Computed values

Q: What does r2SCAN+rVV10 give for Ge2Te3 (C2/m)?
A: The cell volume per atom is 35.3 Å³/atom.

Q: What does learned potential, on a structure that it relaxed and DFT didn't give for a (0 1 0) slab of Zr3CBi (Pnma, No. 62) (slab: large)?
A: The MLIP adsorption energy of CO at the MLIP-relaxed geometry, without DFT relaxation is -3.02 eV.

Task: estimate the r2SCAN+rVV10 result for Y12Ni6In (Im-3, No. 204).
Answer: bulk modulus B0 62 GPa

Q: What does the study of doping limits (r2SCAN, against HSE06's band edges) give for Tl2Cu2SnTe4 (Fmm2, No. 42)?
A: The EC − EF at the n-type doping limit is 0.22 eV, the p-type doping limit above the VBM is 0.37 eV and the lesser of the p-type doping limit above EV and the n-type doping limit below EC is 0.22 eV.

Q: What does HSE06 with spin-orbit coupling give for Tl2AgNbS4 (Fddd, No. 70)?
A: The HSE06 direct–fundamental gap difference including SOC is 0.05 eV and the Eg(HSE06) − Eg(HSE06+SOC) is 0.10 eV.

Task: estimate the r2SCAN result for a (2 0 1) slab of La2Pd2In (P4/mbm, No. 127).
Answer: molecular H2S adsorption energy (DFT, r2SCAN) -0.63 eV

Task: estimate the r2SCAN result for a (11-20) slab of Li2Mg2Cu (R-3m, No. 166).
Answer: WF 3.70 eV

Q: What does DD-r2SCANH with spin-orbit coupling give for Cu2ZnSiTe3S (Cm, No. 8)?
A: The smallest vertical gap relative to the band gap Eg, both from DD-r2SCANH is 0.12 eV.

Q: What does r2SCAN give for a (0 1 0) slab of Al3SiCN3 (Pm, No. 6)?
A: The surface energy per unit area is 2.67 J/m².

Task: estimate the r2SCAN result for a neutral O vacancy in InIrO4 (P2/c) (O-rich).
Answer: ΔEf 2.91 eV

Q: What does HSE06 give for Sr2HoSbO6 (Fm-3m) (remark: 4f levels left out)?
A: The computed smallest valence-to-conduction band separation at the same k-point is 5.46 eV.

Task: estimate the r2SCAN result for a (10-13) slab of GdZnGa (P63/mmc, No. 194).
Answer: WF 3.43 eV

Task: estimate the r2SCAN result for a (1 1 -1) slab of Rb2Nb3Cl9 (C2/m, No. 12).
Answer: surface energy per unit area 0.16 J/m²

Q: What does r2SCAN give for the (210) surface of LaBO3 (Pnma)?
A: The surface energy per unit area is 0.84 J/m².

Q: What does r2SCAN+rVV10 give for MgBeSi2P4 (C2, No. 5)?
A: The formation energy per atom is -0.45 eV atom⁻¹.

Task: estimate the r2SCAN result for NbCd8Zn7Si16P32 (C2, No. 5).
Answer: cell volume per atom 20.2 Å³/atom

Q: What does r2SCAN+rVV10 give for Ag2SnTe2Se (Cmc21, No. 36)?
A: The cell volume per atom is 31.1 Å³/atom.

Task: estimate the r2SCAN result for a neutral vacancy on the Sn sublattice in KRhSn (P4/nmm, No. 129) (Sn-rich).
Answer: ΔEf 3.06 eV

In the lab, Lu2SiO5 (C2/c) shows an optical gap of 6.6 eV (8 K).
Task: estimate the HSE06 result for Lu2SiO5 (P21/c, No. 14).
Answer: computed band gap 6.42 eV

Task: estimate the r2SCAN+rVV10 result for AgPtAsS2 (Cmc21, No. 36).
Answer: formation energy per atom -0.37 eV atom⁻¹

Task: estimate the r2SCAN result for a (3 2 1) slab of PrMg8Zn4 (I4/mmm, No. 139).
Answer: surface energy per unit area 1.00 J/m²

Q: What does r2SCAN give for a Cu interstitial in MnGeN2 (Pna21, No. 33)?
A: The relaxation volume of one Cu interstitial is 14.5 Å³ and the Δμ_tot of the cell upon incorporation of a single Cu atom is 1 μB.

Task: estimate the r2SCAN result for a (1 1 0) slab of ScTiO (P4/nmm, No. 129).
Answer: WF 3.18 eV

Q: What does r2SCAN, with the LDA for the positron give for Mn2Fe5Al (I4/mmm, No. 139) (vacancy: Fe1)?
A: The positron lifetime in the defect-free lattice is 109 ps.